Simulation summary

Compound	Symmetry	System	Theory	Result	experiment
NbSe2 (niobium selenide)	P6_3/mmc	two-dimensional structure, 2 layers thick	PBE+D3(BJ)	workfunction 5.56 eV	NbSe2 (P63/mmc): work function = 5.9 eV
SrHfCO (11-20) surface	R3m	film 3.4 angstroms in thickness	MACE-MPA-0 (machine-learned potential)	γ_surf 0.94 J m⁻²	-